Simulation summary

Compound; Symmetry; System; Functional; Remark; Vacuum work function [eV]; observed
NiCrO4; -; sheet; PBE; -; 7.37; -
Ta2ZnSe5; -; 2D sheet; PBE; -; 4.92; -
rhombohedral graphite (C); R-3m; sheet, 2 layers; LDA; -; 4.46; C (graphene, P63/mmc): work function = 4.6 eV (monolayer)
(10-10) hexagonal Hf2S surface; P6_3/mmc; 11.7 Å film; PBE; -; 3.93; -
(100) orthorhombic HfSi2 surface; Fddd; 5.0 Å film; PBE; -; 3.67; HfSi2 (Cmcm): work function = 4.51 eV (298 K)
W; -; film, in (110) orientation,, about 11 Å thick, with Ti for the outermost W; RPBE; -; 4.29; -
TiPdSi2; Pmc21; (010) surface, 14.3 Å film; PBEsol; -; 4.73; -
(001) B1 HfN surface; -; 11.4 Å film; r2SCAN; -; 2.15; HfN (Fm-3m): work function = 3.7 eV
monoclinic TiSnSe4; C2/m; 2D sheet, 2 layers; LDA; -; 6.03; -
CoNiSi2; P21; (001) surface, 8.9 Å film; PBE; -; 4.68; -
(11-20) AlB2-type HfB2 surface; -; 10.9 Å film; LDA; -; 4.47; HfB2 (P6/mmm): work function = 3.83 eV
Nb4S2Te5Se; -; sheet; r2SCAN+rVV10; doubtful; 5.17; -
(110) full-Heusler LiPd2Ge surface; -; 10.6 Å film; r2SCAN; -; 4.17; -
Au; -; film, in (001) orientation,, about 12 Å thick, with Nb for the outermost Au; PBE; -; 4.52; -
(001) MnP-type PdSi surface; Pnma; 15.2 Å film; PBEsol; -; 4.69; -
TaMoCN; P-6m2; (11-20) surface, 9.0 Å film; r2SCAN; -; 3.45; -